Simulation summary

Crystal  Space group  Case  Theory  Remark  Result  experiment
CrB2  P63/mmc  -  DFT-r2SCAN  -  V/N 7.8 Å^3/atom  CrB2 (P6/mmm): volume = 7.82 Å³/atom (diffraction)
Sr7Al4O12Te  P4/mmm  -  DFT-HSE06  -  calculated bandgap 1.34 eV  -
La3ZnGaSeS6  P63  -  r2SCAN+rVV10  -  V/N 23.5 Å^3/atom  -
BaAl2C2  P21/m  (011) surface  DFT-r2SCAN  -  surface formation energy 1.00 J/m²  -
Ca2Co20CuB6  Fm-3m  -  DFT-r2SCAN  -  V/N 10.4 Å^3/atom  -
Nb5WTe4  Cmmm  -  r2SCAN+rVV10  -  V/N 22.2 Å^3/atom  -
Ba6Mo5BO23  P-1  no spin  r2SCAN+U  -  mass density 4.65 g/cc  -
Y3RhSb3  P3m1  -  DFT-PBEsol  -  net magnetic moment μ 0.00 μB/atom  -
Ba2Nb4O7  P4/mmm  -  DFT-r2SCAN  -  net magnetic moment μ 0.00 μB/atom  -
Ti5Pt2C4  R-3m  -  DFT-r2SCAN  -  V/N 11.8 Å^3/atom  -
Cu16AlB15OSe31  P1  -  r2SCANh  -  mass density 5.61 g/cc; signed distance to the hull of all other phases (positive above) 31 meV/atom  -
Ca8Cu2O9  C2/m  -  the study of doping limits (r2SCAN, against HSE06's band edges)  -  n-type doping limit below the CBM 2.01 eV  -
TaNiAl  Imma  -  DFT-r2SCAN  -  calculated bandgap 0.00 eV  -
MoSiO5  P4/n  -  r2SCAN+U  -  V/N 12.2 Å^3/atom  -
palladium disulfide  Pbca  -  r2SCAN+rVV10  -  mass density 4.96 g/cc; signed distance to the hull of all other phases (positive above) -30 meV/atom; E_coh per atom 3.88 eV/atom  PdS2 (orthorhombic, Pbca): density = 4.71 g/cm³
Zr3C  R-3m  -  DFT-r2SCAN  -  rigidity modulus 46 GPa; tensile modulus 122 GPa  -
Sr2LaTaO6  Pc  (010) facet  band alignment (HSE06, as a correction to r2SCAN)  -  barrier height for electron injection from GaN (HSE06) 2.49 eV; hole barrier height Φh from GaN (HSE06) 0.07 eV; lower of the electron and hole barriers from GaN (HSE06, most stable facet) 0.07 eV  -
MgNb2Ir2Zn3  I-42d  (111) facet  DFT-r2SCAN  may be polar  surface formation energy 2.05 J/m²  -
NaCu4Rh8O16  P-6m2  -  DFT-r2SCAN  -  formation energy -0.88 eV/atom  -
Rb2CuZn2Ga2AlS8  Cc  -  DFT-r2SCAN  -  bulk modulus K 45 GPa  -
LuSiO  R-3m  -  DFT-r2SCAN  -  V/N 16.2 Å^3/atom  -
BaAg2SiSe4  Ama2  -  r2SCAN+rVV10  -  rigidity modulus 18 GPa; tensile modulus 48 GPa  -
Ca5Au2Pb4  Pbam  (010) surface  DFT-r2SCAN  -  surface formation energy 0.68 J/m²  -
HfZr3Sn4O12  Pc  -  DFT-r2SCAN  -  bulk modulus K 44 GPa  -
LaInN2  Pna21  -  DFT-HSE06  -  V/N 18.3 Å^3/atom  -
CrB-type tantalum monoboride  -  (001) facet  DFT-PBEsol  -  surface formation energy 3.82 J/m²  -
Mn2SnO6  P-31m  -  DFT-r2SCAN  -  rigidity modulus 124 GPa; tensile modulus 314 GPa  -
RaIr2P2  P3221  -  DFT-r2SCAN  -  rigidity modulus 53 GPa; tensile modulus 139 GPa  -
Zn4Ta2O9  P-3c1  -  DFT-r2SCAN  -  net magnetic moment μ 0.00 μB/atom  -
Li3Fe4Ir8Si  Pm-3m  -  DFT-r2SCAN  -  rigidity modulus 116 GPa; tensile modulus 298 GPa  -
magnesium zirconate  R3c  -  HSE06, of the electrons alone, at long wavelengths  -  optical anisotropy Δn 0.031; refr. index 1.952  -
TaW3B4  Pm  (11-1) facet  DFT-r2SCAN  -  surface formation energy 2.82 J/m²  -